Simulation summary

Formula & Space group & System & Theory & Remark & Highest optical phonon frequency at Γ [cm^-1] & expt. \\
\hline
ordered Si$_{0.5}$Ge$_{0.5}$ & P$\bar{6}$m2 & - & GFN1-xTB (tight binding) & without LO-TO splitting & 380 & Si0.5Ge0.5 (diamond-type random alloy, Fd-3m): highest zone-centre phonon = 490 cm⁻¹ (film, 300 K, Raman scattering) \\
Ta$_{2}$MoGa & Fm$\bar{3}$m & - & GGA-PBE & without LO-TO splitting & 202 & - \\
GaAl4As5 & R3m & on the lattice of GaAl4P5 & GGA-PBEsol & without LO-TO splitting & 428 & - \\
Zr$_{3}$Sn$_{3}$N$_{8}$ & P$\bar{6}$ & - & GGA-PBE & without LO-TO splitting & 757 & - \\
In$_{2}$BAs$_{3}$ & Imm2 & - & GGA-PBEsol & without LO-TO splitting & 599 & - \\
Si$_{2}$CGe & P3m1 & - & DFT-LDA & without LO-TO splitting & 721 & - \\
CoPtNi & P3m1 & - & EAM (force field) & without LO-TO splitting & 278 & - \\
PbSrHf$_{2}$O$_{6}$ & P$\bar{6}$m2 & - & SevenNet-l3i5 (machine-learned potential) & without LO-TO splitting & 679 & - \\
ordered Hf$_{0.5}$Zr$_{0.5}$O$_{2}$ & P$\bar{4}$m2 & at a pressure of 12 GPa & GGA-PBEsol & without LO-TO splitting & 704 & - \\
Mg$_{2}$AsCl & R3m & - & PBE+D3(BJ) & without LO-TO splitting & 326 & - \\
ordered Sn$_{0.25}$Ge$_{0.75}$ & P$\bar{4}$m2 & under biaxial strain of +2% in the (100) plane, other dimensions fixed & PET-OMAD-S (machine-learned potential) & without LO-TO splitting & 245 & - \\
In2GaAlS6 & P-6m2 & - & r²SCAN & without LO-TO splitting & 446 & - \\
BiSb$_{3}$S$_{6}$ & R3m & - & PBE+D3 & without LO-TO splitting & 278 & - \\
ordered Ga$_{0.5}$In$_{0.5}$P$_{0.5}$Sb$_{0.5}$ & R3m & -1.6% [0001] uniaxial strain & PET-MAD-S 1.6 (machine-learned potential) & without LO-TO splitting & 339 & - \\
TiSiC$_{2}$ & P6$_{3}$mc & - & PET-OMat-S (machine-learned potential) & without LO-TO splitting & 765 & - \\
Ni$_{3}$Pd & P$\bar{3}$m1 & - & PET-OMat-S (machine-learned potential) & without LO-TO splitting & 287 & - \\
Hf3Sn & Fm-3m & - & PET-OMat-S (machine-learned potential) & without LO-TO splitting & 148 & - \\
SrZnNF & P4/nmm & - & SevenNet-0+D3(BJ) (machine-learned potential) & without LO-TO splitting & 535 & - \\
Zr2Fe & I4/mcm & - & r²SCAN & without LO-TO splitting & 253 & - \\
PbHfO2S & P4/mmm & at 3 GPa & GGA-PBEsol & without LO-TO splitting & 482 & - \\
ThRh$_{2}$ & P6$_{3}$/mmc & at a pressure of 3 GPa & r²SCAN & without LO-TO splitting & 153 & - \\
2H-WS2 & P63/mmc & -1.5% uniaxial strain along [11-20] & rVV10 & without LO-TO splitting & 420 & WS2 (P63/mmc): highest zone-centre phonon = 438 cm⁻¹ (at 300 K, by infrared reflectance, on a pressed pellet) \\
indium monotelluride & P6$_{3}$/mmc & biaxial ε$_{∥}$ = -3.6%, (0001) plane & PBE+D3 & without LO-TO splitting & 215 & - \\
scandium niobate & P$\bar{4}$m2 & at a pressure of 6 GPa & GGA-PBEsol & without LO-TO splitting & 681 & - \\